Calculated properties

AlSiY (Cmcm) by LDA → heat of formation -0.70 eV atom⁻¹
SnPbSTe (Pm), 3 + 3 superlattice by r2SCAN (remark: doubtful: it includes the strain energy of another functional's geometry) → heat of formation -0.43 eV atom⁻¹
CdSe2Zn (P-4m2) by HSE06@PBE → theoretical band-gap energy 1.55 eV; vs experiment: CdSe2Zn (alloy, F-43m): band gap 2.1 eV (experimental value quoted from Adachi's 2009 compilation)
molybdenum ditelluride (MoTe2), 2D sheet by PBEsol → theoretical band-gap energy 1.19 eV
CdMgS4Zn2 (P3m1) by revPBE → electron effective mass 0.18 m₀
tantalum disulfide (TaS2), 2D sheet by LDA (VWN) → density of states within about 0.2 eV of the Fermi energy 0.753 states/eV per atom
TiVCN (P4/mmm) by PBEsol → atomic volume 9.1 A^3/atom
Ga2TeSe, sheet, two layers, turned 180°, Se over a hollow by HSE06@PBE (remark: doubtful) → VBM depth below vacuum 5.09 eV
hP12-tungsten diboride by PBE → density of states within about 0.4 eV of the Fermi energy 0.271 states/eV per atom
thorium nitride chloride (ThNCl) (P4/nmm) by PBEsol → atomic volume 18.8 A^3/atom
PdRh (R-3m), 2 + 2 superlattice by PBEsol → density of states within about 0.4 eV of the Fermi energy 1.544 states/eV per atom, polarization-averaged intraband plasma energy 6.835 eV, bare in-plane plasma frequency ωp,ab 7.132 eV, ħω_p,c 6.200 eV, product of resistivity and electron mean free path, averaged over directions 4.452 10⁻¹⁶ Ω m², ab-plane ρ × λ 4.165 10⁻¹⁶ Ω m²
SSeZr, 2D sheet by HSEsol → theoretical minimum direct band gap 1.991 eV